Calculated properties

Formula	Space group	Case	measured	Method	Remark	Result
Nb2PtNi	I4/mmm, no. 139	neutral Nb vacancy defect, cell size N_atoms = 36	-	MS-B86bl	-	N(E) within ~0.4 eV of EF 0.786 states/eV per atom
Cd4Zn4SSe7	Pm, no. 6	Tl-on-Cd substitution (site 4 of 4), 1 out of 8	-	DFT (LDA)	doubtful	total magnetic moment per cell 0.183 Bohr magnetons; maximum local spin moment 0.042 Bohr magnetons
TiCo2Al	-	slab cut parallel to the (100) plane, about 9 Å thick, orientation given in the ordered crystal's axes, with nickel in place of the outermost aluminum	-	DFT-r2SCAN	doubtful	spin polarization near the Fermi level -25.19 %; maximum local spin moment 1.471 Bohr magnetons
La6NO5(010) surface	C2/m, no. 12	film 16.3 angstroms in thickness	-	r²SCAN+rVV10	-	N(E) within ~0.2 eV of EF 0.559 states/eV per atom
Sr2Ir3CuGa4	P-4m2, no. 115	-	-	optB88-vdW	-	N(E) within ~0.4 eV of EF 0.454 states/eV per atom
CuAu-type copper indium sulfide	-	-	CuInS2 (chalcopyrite, I-42d): band gap = 1.53 eV (single crystal, 300 K, spectroscopic ellipsometry)	PBEsol0	-	calculated largest spacing between adjacent energy levels near the Fermi level 1.863 eV; calculated HOMO-LUMO gap 1.863 eV
Fe2AlGe	Fm-3m, no. 225	Cr-on-Fe substitution, 1 out of 16	-	DFT-r2SCAN	doubtful: the cells may be in different spin or electronic states, so their differences needn't come from the stated change	N(E) within ~0.4 eV of EF 0.688 states/eV per atom; spin polarization near the Fermi level -3.28 %; total magnetic moment per cell 3.205 Bohr magnetons; maximum local spin moment 3.192 Bohr magnetons
Ti2TaBi(110) surface	P4/mmm, no. 123	film 7.4 angstroms in thickness	-	DFT-PBEsol	-	surface energy 1.4 J m⁻²
Ca4GeTe2S3	C2, no. 5	-	-	DFT-r2SCAN	-	lowest photon energy hν with α ≥ 10 μm⁻¹ 2.940 eV; reflectance at 589 nm 23.60 %; refractive index at a wavelength of 589 nm 2.890; 589 nm extinction coefficient 0.000; refractive index at a wavelength of 193 nm 1.827; 193 nm extinction coefficient 1.763
Ba2Pd6GeAs	R-3m	(11-20) surface, 13.3 Å film	-	SevenNet-0 (machine-learned potential)	-	surface energy 0.8 J m⁻²
LaHfRh2	P4/mmm, no. 123	neutral Rh vacancy defect, cell size N_atoms = 32	-	DFT-r2SCAN	-	mean outward displacement of first-shell atoms from the defect site -0.003 Å; largest atomic shift in the host crystal 0.150 Å
Mg3YZn3	P6_3/m, no. 176	-	-	DFT-PBEsol	-	N(E) within ~0.4 eV of EF 0.405 states/eV per atom
ZnHfN2(110) surface	I-42d, no. 122	film 8.3 angstroms in thickness	-	DFT-HSE06	-	surface energy 1.8 J m⁻²
CaPtSi	P2_13, no. 198	-	a = 6.32 Å (LaIrSi type)	DFT-r2SCAN	-	cell length a 6.344 Å; mass density 6.847 g/cm^3; ⟨dNN⟩ 2.598 Å; Si–neighbour distance averaged over the 3 closest atoms 2.311 Å
zinc silicate (Zn2SiO4)	I-42d, no. 122	Cu-on-Si substitution, 1 out of 4	undoped Zn2SiO4 (willemite, R-3): band gap = 5.4 eV	DFT-HSE06	-	calculated largest spacing between adjacent energy levels near the Fermi level 2.253 eV; calculated HOMO-LUMO gap 1.539 eV; total magnetic moment per cell 3 Bohr magnetons; maximum local spin moment 1.053 Bohr magnetons
Ti5Ni7	P-3m1	(10-10) surface, 12.4 Å film	-	DFT-PBEsol	-	N(E) within ~0.2 eV of EF 1.311 states/eV per atom
MgCuAgTiS4	I-4, no. 82	-	-	DFT-PBEsol	-	formation enthalpy -0.9 eV atom⁻¹
Hf3TaPt4Si4	Pm	-	-	DFT-PBEsol	-	average volume per atom 16 Å^3/atom
CuZnAs	F-43m	-	-	DFT-PBEsol	without LO-TO splitting	top zone-centre optical mode 196 cm^-1
Ta3V3Rh2(10-10) surface	R32, no. 155	film 4.0 angstroms in thickness	-	DFT-PBEsol	-	N(E) within ~0.2 eV of EF 1.169 states/eV per atom
Co8N(111) surface	Fm-3m, no. 225	film 12.3 angstroms in thickness	-	HISS	doubtful: this k-mesh is coarse for a metal	WF 4.7 eV
MgVRuCo	F-43m, no. 216	neutral Co vacancy defect, cell size N_atoms = 32	-	v2-sregTM	doubtful: the average over energy may be far from the value at the Fermi level itself, and can even change the other way	N(E) within ~0.4 eV of EF 0.501 states/eV per atom
Pd3Cu(0001) surface	P6_3/mmc, no. 194	film 11.1 angstroms in thickness	-	DFT (LDA)	-	WF 5.5 eV
In2Al3Sb5	Imm2	(010) surface, 11.1 Å film	-	sX-LDA	-	calculated band gap 0.9 eV